DFT results

| compound | symmetry | functional | result | experiment |
|---|---|---|---|---|
| tetragonal Ti3Rb4F13 | I-4 | r²SCAN+U | density 3.55 g/cc; decomposition energy ΔEd (compound minus competing phases) 39 meV per atom | - |
| defect chalcopyrite CdAl2S4 | I-4 | GGA-PBE | calculated smallest direct band-gap energy Eg,dir 2.79 eV | band gap 3.82 eV (single crystal, 295 K, transmittance and reflectance) |
| Hg2TeBr3 | C2/m | r²SCAN+rVV10 | atomic volume 32.1 A^3/atom | - |
| B2O3 | Cc | r²SCAN, quasi-harmonic to first order | mean linear thermal expansion coefficient at 300 K from r2SCAN 29.4 10⁻⁶/K; Grüneisen γ (300 K, r²SCAN) 0.65 | B2O3 (amorphous): linear thermal expansion coefficient 14.9 10⁻⁶/K (293 to 423 K, glass with 0.01 mol% Na2O), Grüneisen parameter 0.35 (293 K) |
| hematophanite-type Fe3Pb4O8Br | - | r²SCAN+U | formation energy from the elements -1.47 eV per atom | - |
| Mn5TiN4 | P4/mmm | r²SCAN | formation energy from the elements -0.82 eV per atom | - |
| hexagonal Sn2TcZr6 | P-62m | r²SCAN | formation energy from the elements -0.44 eV per atom | - |
| Mn2CH2 | P-3m1 | r²SCAN | atomic volume 7.0 A^3/atom | - |